[PET-OMAD-S (machine-learned potential)] lutetium niobate (LuNbO₄) (I4₁/amd, no. 141) (remark: without LO-TO splitting): highest optical phonon frequency at Γ = 861 1/cm
[PBEsol] Ga₂BaLi₂ (I4/mmm, no. 139) (remark: without LO-TO splitting): highest optical phonon frequency at Γ = 316 1/cm
[PBEsol] Zr₂CaSrO₆ (I4̄2m, no. 121): reciprocal of the direction-averaged inverse hole effective mass = 0.959 mₑ
[LDA] FeCrB₈ (P2/m, no. 10) (remark: doubtful: it includes the strain energy of another functional's geometry): E_f = -0.3 eV/atom
[MS2] SrTiO3 (Amm2) (remark: doubtful): cell volume per atom = 12 Å3/atom [lab value: SrTiO3 (Pm-3m): volume 11.85 Å³/atom (diffraction)]
[PBEsol] CaTiCl5 (C2/c), -0.75% uniaxial strain along [001]: cell volume per atom = 26 Å3/atom
[PET-OMat-S (machine-learned potential)] NbHf₂TiC₄ (C2/m, no. 12), (100) biaxial strain, ε = +0.8%: cell volume per atom = 12 Å3/atom
[HSE06@PBE] thortveitite-type indium disilicate, +2% equibiaxial strain in (001), other strain components zero: computed E_g = 4.3 eV
[rVV10] titanium disulfide (TiS₂) (P6₃/mmc, no. 194), uniaxial strain ε = -0.5% along [0001]: ⟨ε_⊥⟩ = 0.038 %
[r²SCAN] SnTiBa₂O₆ (P4/mmm, no. 123), at 12 gigapascals (remark: doubtful): reciprocal of the direction-averaged inverse hole effective mass = 1.430 mₑ
[revPBE] W2Al2BC (Amm2) (remark: doubtful: it includes the strain energy of another functional's geometry): E_f = 0.2 eV/atom
[r²SCAN] MgCdZrGeO6 (R3): E_f = -2.5 eV/atom
[PBE] CoCl2, sheet, -1.5% uniaxial strain along a shortest lattice vector: highest spin moment of any atom = 2.506 Bohr magnetons
[HSE06] AlGaN₂ (P3m1, no. 156), 12% unlike-species pairs, P3m1 ordering (remark: doubtful: it includes the strain energy of another functional's geometry): ΔE relative to the P3m1 ordered structure (25% unlike pairs) = -0.636 meV/atom
[LDA] Ti2TaAlC2 (P63/mmc) (remark: doubtful: it includes the strain energy of another functional's geometry): E_f = -0.8 eV/atom
[MACE-MPA-0 (machine-learned potential)] Al₂GaInO₆ (R3, no. 146), (0001) biaxial strain, ε = -1.2%: E_strain = 3.914 meV/atom, avg. in-plane stress (+ = tension) = -5.359 GPa